Computed values

Sc2PBi [#194], (11-20) plane strained biaxially by +0.5% / PET-OMAD-S (machine-learned potential) / average volume per atom: 22 Å³ per atom
Y3InCu4O8 [R-3m] / PBEsol / elastic constant C44: 14.44 GPa / highest Γ-point phonon frequency of the simulation cell: 665.8 cm^-1 / energy of mixing ΔE_mix (reference states: YCuO2 and InCuO2, both in space group R-3m): 21.05 meV/atom / νH: 0.378 / longitudinal acoustic velocity (polycrystalline average): 5.673 km s⁻¹ / transverse elastic wave velocity in the polycrystal: 2.512 km s⁻¹
Hf2CoN [Cmcm] / r2SCAN+rVV10 / average volume per atom: 14 Å³ per atom
Sc4RuAg3 [P4/mmm] / HSE06 / average volume per atom: 19 Å³ per atom
InScZnO4 [#160] / LMBJ / computed direct band gap: 3.512 eV
B2SiGe3P2 [#5] / r2SCAN / E_form: -0.1 eV atom⁻¹
MoPt3 [#194] / PBEsol / average volume per atom: 15 Å³ per atom
Nb4Ni4SiGe3 [I4mm], +0.75% uniaxial strain along [110] / SevenNet-0 (machine-learned potential) / lowest zone-centre optic mode frequency (negative when imaginary): 55.46 cm^-1
Sr4SSe3 [#65] / r2SCAN / E_form: -2.4 eV atom⁻¹
Si3GeS6Se2 [P1] / rVV10 (remark: doubtful: it relaxed to a cell whose proportions differ from the given one's by over 8%) / average volume per atom: 26 Å³ per atom
WMo2S4Te2 [#8] / optB88-vdW / electron effective mass: 0.69 mₑ
TiSiC2 [#156], under 9 GPa pressure / PBEsol+DMFT / computed energy gap: 1.2 eV
Mg2BeHg3Te6 [#156] / r2SCAN (remark: without LO-TO splitting) / highest optical phonon frequency at Γ: 457 cm^-1
Rb6Cl2IBr3 [C2] / r2SCAN (remark: doubtful) / hole effective mass mh* harmonically averaged over directions: 2.301 mₑ
Hf3S [#167] / r2SCAN (remark: without LO-TO splitting) / highest optical phonon frequency at Γ: 413 cm^-1
Mg2SnO4 [#36], under 5 GPa pressure / r2SCAN / cell length a: 2.966 Å / lattice constant b: 9.795 Å / lattice parameter c: 9.908 Å / density: 5.337 g/cm³ / avg. NN distance rNN: 2.036 Å / mean distance between the tin site and the 6 closest atoms: 2.064 Å; vs experimental value: Mg2SnO4 (spinel, Fd-3m) at ambient pressure: density = 4.864 g/cm³ (X-ray density)
Sr2CdAsSb [Cmc21], +1% biaxial strain in the (010) plane / PET-OMat-S (machine-learned potential) (remark: without LO-TO splitting) / highest optical phonon frequency at Γ: 154 cm^-1
NbZr5C6 [#164] / r2SCAN / average volume per atom: 13 Å³ per atom
L12 Fe3Pt [Pm-3m], +2.4% biaxial strain in the (110) plane / r2SCAN+rVV10 / average volume per atom: 13 Å³ per atom; vs experimental value: unstrained Fe3Pt (Pm-3m): volume = 14.49 Å³/atom (diffraction)
In3Al3As2Sb4 [#156] / optB88-vdW / average volume per atom: 31 Å³ per atom
InSe [#216] / RPA@r2SCAN / energy relative to the R3m phase: 385.9 meV/atom
MgPb2Sn2S5 [#160] / PBEsol / N(E) within ~0.2 eV of EF: 0.024 states/eV per atom
ZnMnP [#129] / PBEsol (remark: doubtful: it relaxed to a cell whose proportions differ from the given one's by over 8%; without LO-TO splitting) / highest optical phonon frequency at Γ: 407 cm^-1
Ba2MgCd3Ge4 [#21], (001) plane strained biaxially by +0.5% / PET-OMAD-S (machine-learned potential) (remark: without LO-TO splitting) / highest optical phonon frequency at Γ: 231 cm^-1